First-principles data

Formula & Symmetry & Case & Method & Remark & Result & expt. \\
\hline
rutile TiO2 & P42/mnm & +4.5% uniaxial strain along [110] & DFT-LDA & - & E$_{strained}$ − E$_{unstrained}$ 25.05 meV per atom; uniaxial stress (tension positive) 17.05 GPa & - \\
NbHf$_2$ & P$\bar{3}$m1, No. 164 & at a pressure of 2 GPa & GGA-PBE & - & atomic volume 20.9 Å^3/atom & - \\
In4LiF5 & R-3m & on the lattice of Na4LiF5 & GGA-PBEsol & - & average nearest-neighbor distance ⟨d$_{NN}$⟩ 2.228 Å; mean distance d$_{avg}$ of the 6 nearest atoms from the In site 2.359 Å & - \\
cubic HfO$_2$ & - & - & r²SCAN & - & volumetric mass density 10.96 g/cm3; average nearest-neighbor distance ⟨d$_{NN}$⟩ 2.180 Å; cell length a 5.034 Å; shortest Hf–X distance (X any atom) 2.180 Å & density 10.3 g/cm³ (fluorite, high-temperature phase), a = 5.115 Å (fluorite) \\
PtCo$_5$Ti$_4$ & P4/mmm, No. 123 & - & GGA-PBE & - & atomic volume 13.1 Å^3/atom & - \\
Hf4Ru2BN & P-3m1 & - & MACE-MPA-0 (machine-learned potential) & - & elastic modulus C$_{44}$ 49.67 GPa; Poisson's ratio from the Hill-averaged bulk and shear moduli 0.335; polycrystalline longitudinal sound velocity 4.134 km/s; isotropic aggregate V$_S$ 2.062 km/s; θ$_D$ from elastic constants 276.8 K & - \\
cubic AlLaO$_3$ & - & (110)-plane biaxial strain: +1.5% & HSE06@PBE & - & computed energy gap 4.98 eV & unstrained AlLaO3 (perovskite, R-3c): band gap 5.6 eV \\
CuAl2-type CrSb$_2$ & - & spin-polarized, FM & rSCAN & - & DOS within ~0.4 eV of E$_F$ 0.572 states/eV per atom; spin polarisation of the electronic states near the Fermi level 14.69 %; largest atomic spin magnetic moment 2.730 Bohr magnetons & CrSb2 (marcasite/loellingite type, Pnnm): ordered moment 1.94 μB (for Cr, 4 K, neutron diffraction) \\
Bi$_3$Al$_2$In & P3m1, No. 156 & - & revPBE & - & computed energy gap 0.00 eV & - \\
As$_2$S$_3$ & C2/m, No. 12 & - & PBE+D3(BJ) & - & atomic volume 20.5 Å^3/atom & As2S3 (P21/c): volume 23.14 Å³/atom (diffraction) \\
InCuCo & P3m1, No. 156 & - & r²SCAN & doubtful: it includes the strain energy of another functional's geometry & formation enthalpy 0.26 eV per atom & - \\
sulvanite-type TaCu$_3$S$_4$ & - & - & GGA-PBE & - & formation enthalpy -0.63 eV per atom & - \\
InBN$_2$ & R3m, No. 160 & - & PET-OMat-S (machine-learned potential) & - & atomic volume 10.8 Å^3/atom & - \\
Ge$_2$Bi$_2$Te$_5$ & Cm, No. 8 & (010)-plane biaxial strain: +1% & GGA-PBEsol & doubtful: the gap is so narrow that the bands may be inverted & m$_h$* (harmonic average over directions) 0.213 mₑ & - \\
Ta$_2$O$_5$ & Pmmn, No. 59 & - & GGA-PBEsol & - & atomic volume 13.8 Å^3/atom & Ta2O5 (Pmmm): volume 12.73 Å³/atom (diffraction) \\
double perovskite MoZnBa$_2$O$_6$ & - & - & GGA-PBEsol & - & atomic volume 13.1 Å^3/atom & - \\
ZnGeAl & P4mm, No. 99 & using the ZnLiAl cell parameters & GGA-PBEsol & - & average nearest-neighbor distance ⟨d$_{NN}$⟩ 2.648 Å; mean distance d$_{avg}$ of the 9 nearest atoms from the Ge site 2.782 Å & - \\
Co$_2$Mo & P6$_3$/mmc, No. 194 & using the TaCo$_2$ cell parameters & r²SCAN & - & DOS within ~0.4 eV of E$_F$ 1.029 states/eV per atom; spin polarisation of the electronic states near the Fermi level -35.41 %; largest atomic spin magnetic moment 1.760 Bohr magnetons & - \\
Ni$_5$PtFe$_2$ & Pmmm, No. 47 & - & GGA-PBE & - & cell length a 3.622 Å; unit cell dimension b 3.622 Å; lattice parameter c 7.198 Å; volumetric mass density 10.55 g/cm3; average nearest-neighbor distance ⟨d$_{NN}$⟩ 2.516 Å; smallest first-neighbour distance of nickel 2.498 Å & - \\
SnSiO4 & P2 & at 6 GPa & GGA-PBEsol & - & volumetric mass density 5.324 g/cm3; average nearest-neighbor distance ⟨d$_{NN}$⟩ 1.760 Å; smallest first-neighbour distance of tin 1.963 Å; maximum distance from Sn to its first-shell neighbors 2.161 Å; volumetric change -21.44 % & - \\
Hf$_2$GeSi$_3$ & C2, No. 5 & - & PET-OMat-S (machine-learned potential) & - & bulk modulus B$_0$ 127 GPa & - \\
InSb & P4/mmm, No. 123 & using the BiSb cell parameters & GGA-PBEsol & - & average nearest-neighbor distance ⟨d$_{NN}$⟩ 3.140 Å; mean distance d$_{avg}$ of the 6 nearest atoms from the In site 3.152 Å & - \\
ZrHf$_3$N$_4$ & Cmmm, No. 65 & (001)-plane biaxial strain: -1.5% & GGA-PBEsol & - & atomic volume 11.2 Å^3/atom & - \\
Bi$_2$Ta$_3$Sc$_3$ & Amm2, No. 38 & at a pressure of 2 GPa & DFT-LDA & - & atomic volume 19.6 Å^3/atom & - \\
VHgNa$_4$O$_5$ & Cmcm, No. 63 & - & PBE+U & - & total magnetic moment per atom 0.00 μB/atom & - \\
La5YO9 & Cm & - & r²SCAN & - & m$_e$* 1.33 mₑ & - \\
Ga & I-43d & - & GGA-PBEsol & - & DOS within ~0.2 eV of E$_F$ 0.396 states/eV per atom & - \\
Ge$_4$SSe$_3$ & Pm, No. 6 & +2% (001) biaxial strain, out-of-plane dimension fixed & DFT-LDA & - & m$_h$* (harmonic average over directions) 0.548 mₑ; E$_{strained}$ − E$_{unstrained}$ 6.021 meV per atom; direction-averaged in-plane stress σ$_{ip}$ (positive for tension) 2.154 GPa & - \\
rhombohedral BiAlO3 & R3c & - & LAK & - & formation enthalpy -2.31 eV per atom & - \\
BiFe$_4$NaO$_8$ & R3m, No. 160 & - & GGA-PBE & not the ground state & formation enthalpy -1.16 eV per atom & - \\
TaO2F & P4/mmm & - & GGA-PBEsol & - & atomic volume 15.2 Å^3/atom & - \\
TiGeSi & F222, No. 22 & -3% strain applied along the [001] axis & GGA-PBEsol & - & DOS within ~0.2 eV of E$_F$ 0.336 states/eV per atom & - \\